Simulation summary

Y₂Si₃N₄O₃ melilite, (100) face, 3.8 Å thick film / WC / calculated minimum vertical band gap 2.737 eV
ordered In₀.₅Ga₀.₅S (P3̄m1) / r²SCAN+rVV10 / calculated minimum vertical band gap 1.529 eV
zinc-blende Si₀.₅Ge₀.₅, (110) face, hydrogen-terminated film, 9.8 Å thick / HSE / calculated minimum vertical band gap 1.726 eV
wurtzite cadmium monosulfide, (101̄0) face, 14.5 Å thick film / PBE0@PBE / calculated minimum vertical band gap 2.886 eV [measured: bulk CdS (hexagonal, P63mc): band gap = 2.42 eV]
α-cristobalite-like carbon dioxide, (100) face, 4.0 Å thick film / PBE0@PBE / calculated minimum vertical band gap 7.514 eV
Hf4PtS8Se2 (Cm), sheet, 2 layers / PBE+D3(BJ) / calculated minimum vertical band gap 0.771 eV
SnGeSeTe (R3m), (11-20) surface, 4.2 Å film / HSE / calculated minimum vertical band gap 1.657 eV
yttrium sesquioxide (Y₂O₃) (R3̄c), (0001) face, 7.6 Å thick film / HSE06@PBE / calculated minimum vertical band gap 4.367 eV [measured: bulk Y2O3 (Ia-3): band gap = 5.6 eV (approximate)]
Sc₂GaN₃ (I4/mmm), (001) face, 19.7 Å thick film / r²SCAN / calculated minimum vertical band gap 0.648 eV
LiBr, (001) film, about 14 Å thick, with Na for the outermost Li / GGA-PBE / calculated minimum vertical band gap 5.202 eV
InGaO3 (R-3) / PBE0@PBE / calculated minimum vertical band gap 4.244 eV [measured: InGaO3 (β-Ga2O3 type, C2/m): band gap = 3.3 eV (approximate)]
ordered WS₁.₅Te₀.₅ (Pmc2₁), ultrathin sheet, 1 layer thick / r²SCAN+D3(BJ) / calculated minimum vertical band gap 1.739 eV
In2GaAlO6 (R-3), (11-20) surface, 10.5 Å film / HSE06@PBE / calculated minimum vertical band gap 3.008 eV
ordered GaP₀.₅As₀.₅ (C2/m), (100) face, 13.1 Å thick film / PBEsol+D3 (remark: doubtful: the gap is so narrow that the bands may be crossed or inverted) / calculated minimum vertical band gap 0.087 eV [measured: GaP0.5As0.5 (alloy, F-43m): smallest direct gap = 2.04 eV (polycrystal, 1e+17 carriers per cm³, 300 K, electroreflectance)]
ordered Mg₀.₅Cd₀.₅S (P4/mmm) / GGA-PBE / calculated minimum vertical band gap 1.535 eV
stishovite (SiO2) (P42/mnm), (110) surface, 14.8 Å film / HSE06@PBE / calculated minimum vertical band gap 5.913 eV [measured: bulk SiO2 (P42/mnm): optical gap = 8.75 eV (single crystal, 290 K, optical absorption threshold)]